Simulation summary

L10 NiFe, uniaxially strained by +1.5% along [100] / optPBE-vdW / DOS within ~0.2 eV of EF 0.660 states/eV per atom / spin polarization P close to the Fermi level -50.17 % / maximum local spin moment 2.638 μB / energy relative to the unstrained structure 2.114 meV/atom / tension-positive uniaxial stress 4.099 GPa [observed: unstrained NiFe (alloy, Fm-3m): ordered moment 2.6 μB (for Fe, neutron diffuse scattering)]
MgHgTe2 (P-4m2), +1% (001) biaxial strain / vdW-DF-cx / calculated VBM–CBM gap 0.58 eV
Ti2Au2CuZnAl2 (P-4m2) / DFT (LDA) / DOS within ~0.2 eV of EF 0.730 states/eV per atom
tetradymite-type Bi2Te2Se, strained +1.8% in shear between [11-20] and [1-100] / GFN1-xTB (tight binding) / lowest Γ-point phonon frequency excluding acoustic modes (imaginary reported as negative) 40.92 cm-1
Cs2MgTiTe4 (I-42m) / DFT (LDA) / V/N 35.6 Å³ per atom
AlW3 (P4/mmm) / DFT-HSE06 / calculated VBM–CBM gap 0.00 eV
MnIrPtAu (Pmmm), on the lattice of TiIrPtAu / DFT-r2SCAN / average nearest-neighbor distance 2.742 Å / average of the 12 shortest interatomic distances from the Mn site 2.787 Å
Ag7Sn (Fm-3m), under biaxial strain of +1.5% in the (111) plane, other dimensions fixed / DFT-r2SCAN (remark: without LO-TO splitting) / ω_max(Γ) 153 cm-1